| Formula | Space group | System | Functional | Remark | Computed smallest direct gap [eV] | expt. |
|---|---|---|---|---|---|---|
| ordered Ge0.25Si0.75 | Fmm2 | - | mBJ | - | 1.010 | - |
| ordered Cd0.25Hg0.5Zn0.25Te | Pmm2 | -2.4% axial strain in the [001] direction | r2SCAN meta-GGA | - | 0.402 | - |
| ordered CdS0.5Se0.25Te0.25 | Pm | at 1 gigapascals | DFT (PBEsol) | - | 0.236 | - |
| ordered Ta1.5Nb0.5O5 | Pm | - | DFT-LDA | - | 2.359 | - |
| Ti2ZrBa3O9 | P4mm | +1% axial strain in the [001] direction | r2SCAN meta-GGA | - | 2.491 | - |
| ordered Sc0.75In0.25N | R-3m | - | DFT (PBE) | - | 1.661 | - |
| CaSrPI | Pmm2 | - | r2SCAN+D3(BJ)-ATM | - | 1.528 | - |
| ordered Mg0.5Zn0.5O | R-3m | biaxially strained by +0.75% in the (0001) plane | DFT (PBEsol) | - | 2.468 | Mg0.5Zn0.5O (alloy, P63mc): band gap 4.5 eV (film) |
| ordered Ge0.75Si0.25 | P3m1 | -1% axial strain in the [0001] direction | DFT-LDA | doubtful: the gap is so narrow that the bands may be crossed or inverted | 0.087 | - |
| AlB3N4 | Pm | -1% axial strain in the [100] direction | GLLB-SC | - | 5.920 | - |
| Cu3AgO2 | R-3m | at 4 gigapascals | GW (G₀W₀@PBE) | doubtful: the step to a band edge, which was taken from another method's bands, may not hold here | 1.458 | - |
| titanium dioxide | P4_2/nmc | at 8 gigapascals | HSEsol | - | 3.907 | TiO2 (anatase, I41/amd) at ambient pressure: smallest direct gap 3.5 eV |
| ordered AlSb0.25As0.75 | Amm2 | - | r2SCAN meta-GGA | - | 1.139 | - |
| InGa2N3 | P-3m1 | +2% strain along the [11-20] axis, no transverse cell relaxation | SCAN | - | 1.247 | - |
| rock-salt calcium sulfide | Fm-3m | biaxially strained by -1.5% in the (001) plane | PBE0 | - | 4.981 | unstrained CaS (NaCl structure, Fm-3m): smallest direct gap 5.34 eV (2 K, at X) |
| WSSe | P-6m2 | biaxially strained by -1% in the (0001) plane | SCAN | - | 1.099 | WSSe (alloy, P63/mmc): optical gap 1.77 eV (1 layer, micro-photoluminescence peak) |